Computed values

| Formula | Space group | Case | Functional | Remark | Theoretical band gap [eV] | experiment |
|---|---|---|---|---|---|---|
| CGaTi2 | #166 | - | HSE06 | - | 0.00 | - |
| NiP2W | #194 | - | HSEsol | - | 0.00 | - |
| Ni4Ru8Ti3V | #139 | - | HSE06 | - | 0.00 | - |
| thortveitite-type Ge2O7Sc2 | - | - | HSEsol | - | 6.25 | - |
| BiCuSr | #63 | - | HSEsol | - | 0.24 | - |
| SrAuP | P63/mmc | (11-20) surface, 4.3 Å film | sX-LDA | - | 1.06 | - |
| MnAl | P4/mmm | (101) surface, 12.8 Å film | HISS | - | 0.00 | - |
| (100)-oriented PtSi2Zr2 surface | #127 | 6.3 Å slab | v2-sregTM | - | 0.15 | - |
| (110)-oriented CTe2Y4 surface | #12 | 10.9 Å slab | BEEF-vdW | - | 0.00 | - |
| HfTiV2O8 | - | (100) film, about 10 Å thick (on the ordered crystal's own axes), with Se for the outermost O | HSE06 | - | 0.00 | - |
| (100)-oriented ordered Ga0.5Al0.5Sb surface | #31 | 4.3 Å slab | HSEsol+SOC | - | 1.92 | - |
| InLaMgSr | - | slab model of the (110) surface, approx. thickness 14 Å, Pb instead of the outermost In | r2SCAN | - | 0.00 | - |
| O10Sn3Zn2Zr | #8 | - | HSE06 | - | 3.51 | - |
| (110)-oriented CuRh8 surface | #139 | 5.6 Å slab | BEEF-vdW | - | 0.00 | - |
| CrPd5Au6 | Immm | (001) surface, 11.9 Å film | PBEsol+DMFT | not the ground state | 0.00 | - |
| Ga4GeSiTe2 | #82 | - | HSE06 | - | 1.30 | - |
| hexagonal FeGe | P6/mmm | (10-11) surface, 10.6 Å film | PBEsol | - | 0.00 | bulk FeGe (hexagonal kagome (CoSn type), P6/mmm): band gap 0 eV (metallic, no gap) |
| (010)-oriented CoCrP surface | #62 | 3.5 Å slab | PBEsol | - | 0.00 | - |
| AlCo2U2 | #127 | - | LDA | - | 0.00 | - |
| epsilon-FeSi-type NiSi | - | - | BLYP | - | 0.00 | NiSi (Pnma): band gap 0 eV (metallic, no gap) |
| ClH2HgN | #51 | two-dimensional structure, N = 2 layers | HSE06+D3 | - | 2.57 | - |
| (10-11)-oriented Hg surface | #194 | 10.0 Å slab | HISS | - | 0.00 | bulk Hg (solid, R-3m): band gap 0 eV (a metal, no gap) |
| (110)-oriented Ca5Pd4Rh surface | #123 | 5.0 Å slab | HSE06 | - | 0.00 | - |
| Mn6Co5Pt | Immm | (001) surface, 18.2 Å film | HISS | - | 0.00 | - |
| (10-10)-oriented Cu2Mg3PdY3 surface | #189 | 12.8 Å slab | v2-sregTM | - | 0.00 | - |
| (11-20)-oriented IrKSe2 surface | #166 | 11.6 Å slab | N12-SX | - | 1.12 | - |
| KRhSe2 | #164 | - | evGW0@r²SCAN | - | 1.60 | - |
| (101)-oriented Cu2MoPt3 surface | #123 | 10.7 Å slab | PBEsol | - | 0.00 | - |
| Hf2TaC2N | P3m1 | (11-20) surface, 4.8 Å film | HSE06 | - | 0.00 | - |
| AsC2Mo6P | #38 | - | r2SCAN | - | 0.00 | - |
| Y8Ti | I4/mmm | (101) surface, 8.8 Å film | HSE06 | - | 0.00 | - |
| (100)-oriented CoNiTiZn surface | #119 | 7.7 Å slab | vdW-DF-C09 | - | 0.00 | - |